| crystal | symmetry | case | functional | remark | result | measured |
|---|---|---|---|---|---|---|
| Sb4S3SeTe2 | - | sheet, +4% uniaxial strain along a shortest lattice vector | DFT-PBEsol | - | in-plane lateral strain -1.127 % | - |
| O6 Pb1 Sr2 Ti1 | #123 | at 7.5 gigapascals | PET-OMAD-S (machine-learned potential) | - | mean atomic volume 13 Å^3/atom | - |
| S4 Sn1 Ti1 | #74 | under biaxial strain of -1.5% in the (001) plane | DFT-PBE | - | cell length a 6.876 angstrom; b 7.324 angstrom; c 10.52 angstrom; D_calc 3.696 g/cm3; average nearest-neighbor distance 2.476 angstrom; shortest bond length from Sn to its first coordination sphere 2.556 angstrom | - |
| GaAlN2 | P3m1 | +1.5% biaxial strain in the (11-20) plane | DFT-PBE | without LO-TO splitting | highest Γ-point phonon frequency 661 1/cm | - |
| wurtzite SiC | - | ε = -2.25% along [11-20], all other strain components zero | GLLB-SC | - | hole effective mass (harmonic mean over directions) 0.699 m_0 | unstrained SiC (4H, P63mc): hole mass = 1 m_e (300 K) |
| In1 N4 Sc2 Y1 | #10 | - | DFT-PBEsol | - | mean atomic volume 12 Å^3/atom | - |
| ordered MgSe0.75S0.25 | #221 | - | MACE-MPA-0 (machine-learned potential) | - | v_L (polycrystal) 5.665 km/s; polycrystalline shear wave velocity 3.397 km/s; θ_D from the mean sound velocity 411.6 K | - |
| Ge1 Li8 O6 | #148 | +1.6% (0001) biaxial strain, out-of-plane dimension fixed | GLLB-SC | doubtful | hole effective mass (harmonic mean over directions) 1.630 m_0 | - |
| As1 Ga6 Sb5 | #8 | under biaxial strain of -1% in the (001) plane | DFT-r2SCAN | - | theoretical energy band gap 0.2 eV | - |
| B4 Ga1 P5 | #8 | under biaxial strain of +1.2% in the (001) plane | DFT-PBEsol | - | longest P bond length in the first coordination shell 2.035 angstrom; (001) out-of-plane strain -0.511 % | - |
| S1 Se2 Zn3 | #164 | - | DFT-PBEsol | - | formation enthalpy -0.4 eV atom⁻¹ | - |
| ZnTe | P6222 | - | DFT-r2SCAN | - | mean atomic volume 26 Å^3/atom | ZnTe (F-43m): volume = 28.22 Å³/atom (diffraction) |
| As1 Ge1 P1 Zn1 | #24 | - | DFT (LDA) | - | mean atomic volume 21 Å^3/atom | - |
| ordered SrZr0.5Ti0.5O3 | #87 | - | PBEsol+U | doubtful: it includes the strain energy of another functional's geometry | total-energy difference E − E_P4/mmm -40.81 meV per atom | - |
| Au1 In1 Li1 Sn1 | #216 | - | PET-OMat-S (machine-learned potential) | without LO-TO splitting | highest Γ-point phonon frequency 209 1/cm | - |
| Cu5 In3 O4 | #6 | at 4 gigapascals | DFT-PBEsol | - | density of electronic states g(E) within roughly 0.4 eV on either side of the Fermi level 0.190 states/eV per atom | - |
| Ge1 In2 O7 Si1 | #6 | - | SevenNet-0 (machine-learned potential) | - | formation enthalpy -1.9 eV atom⁻¹ | - |
| ZrSnS4 | - | sheet, +0.5% biaxial strain in its plane | PET-OMat-S (machine-learned potential) | - | strain energy E_s 0.483 meV per atom; average in-plane stress (tensile positive) 0.386 N/m | - |
| Ir1 O5 W1 | #38 | - | DFT-r2SCAN | - | density of electronic states g(E) within roughly 0.2 eV on either side of the Fermi level 0.234 states/eV per atom | - |
| Hf1 O4 Sn1 | #123 | - | DFT (LDA) | - | frequency of the lowest Γ-point optical mode (negative values denote imaginary frequencies) -369.5 1/cm | - |
| GaAlSe3 | C2/m | - | DFT-r2SCAN | - | average electron effective mass 0.11 m_0 | - |
| Bi2 Ge1 S2 Te2 | #44 | - | DFT-r2SCAN | - | mean atomic volume 33 Å^3/atom | - |
| ordered Si0.625Ge0.375 | #215 | at 1 gigapascals | PBE+D2 | - | mean atomic volume 20 Å^3/atom | - |
| ordered Mg0.125Zn0.125Hg0.75Se0.125S0.125Te0.75 | #160 | under biaxial strain of -0.75% in the (0001) plane | DFT-PBEsol | - | mean atomic volume 31 Å^3/atom | - |
| Al5 In1 N5 Sb1 | #156 | under biaxial strain of -1% in the (0001) plane | PBE+D3(BJ) | - | density of electronic states g(E) within roughly 0.4 eV on either side of the Fermi level 0.135 states/eV per atom | - |
| ordered ZrS0.5Se0.5Te | #156 | +2% axial strain in the [1-100] direction | PBE+D3(BJ) | doubtful | density of electronic states g(E) within roughly 0.2 eV on either side of the Fermi level 0.204 states/eV per atom | - |
| Fe2 Mn1 Ni3 | #47 | - | DFT-r2SCAN | doubtful: it relaxed to a cell whose proportions differ from the given one's by over 8% | magnetic moment 2.0 μB per atom | - |
| Pb4SeS3 | Pm-3m | - | DFT-PBEsol | - | formation enthalpy -0.5 eV atom⁻¹ | - |
| ordered Sn0.75Si0.25 | #156 | - | vdW-DF | - | formation enthalpy 0.1 eV atom⁻¹ | - |
| wurtzite LiCl | - | - | DFT-HSE06 | - | theoretical energy band gap 7.2 eV | LiCl (rock salt, Fm-3m): band gap = 9.4 eV (mostly low-temperature values) |
| Ni3 Zr1 | #221 | - | EAM (force field) | - | B_0 134 GPa | - |
| WMo2CrN4 | P3m1 | - | DFT-PBE | doubtful | density of electronic states g(E) within roughly 0.2 eV on either side of the Fermi level 0.492 states/eV per atom | - |